Gd6BeI12 (space group R-3) | HSE06 | computed least direct gap: 1.04 eV
trirutile Ta2MgO6 | r2SCAN | computed least direct gap: 3.43 eV; vs experimental value: optical gap 4.28 eV (at an unstated temperature, from the absorption edge in transmission, on a single crystal)
Al6Ge5 (space group #167) | HSE06 | computed least direct gap: 1.12 eV
Ga2InN3 (space group #36) | HSE06 | computed least direct gap: 2.02 eV
HgCa3O4 (space group #148) | HSE06 | computed least direct gap: 2.74 eV
BiZnSrH (space group #129) | HSE06 | computed least direct gap: 0.28 eV | density: 6.69 g/cm³ | energy above competing phases: 62 meV/atom
Ag2Zn2FeP3O12 (space group #4) | r2SCAN+U | computed least direct gap: 2.08 eV
CsIO3 (space group #31) | r2SCAN | computed least direct gap: 3.43 eV; vs experimental value: CsIO3 (R3m): band gap 4.2 eV (powder)